We ran PBEsol on Ge2Si in P3m1 and found that its volume is 21.9 Å³ per atom.
When cubic NiO₆Sr₂W (under biaxial strain of -2.4% in the (111) plane) is calculated with MACE-MPA-0 (machine-learned potential), the volume is 12.4 Å³ per atom. Experimentally, unstrained NiO6Sr2W (I4/m) has a volume of 12.22 Å³/atom (diffraction).
We ran r2SCAN on O₃PbZr in Amm2, orthorhombic and found that its mean electron effective mass is 0.36 electron masses.
When cubic NZr (-1% axial strain in the [110] direction) is calculated with PBEsol, the density is 7.479 g/cm³, the mean distance to the nearest neighbour is 2.267 Å, the shortest distance from N to its first shell of neighbours is 2.267 Å, the longest distance from N to its first shell of neighbours is 2.274 Å and the mean transverse strain is 0.297 %. When unstrained NZr (fcc, Fm-3m) is measured, the density is 7.32 g/cm³.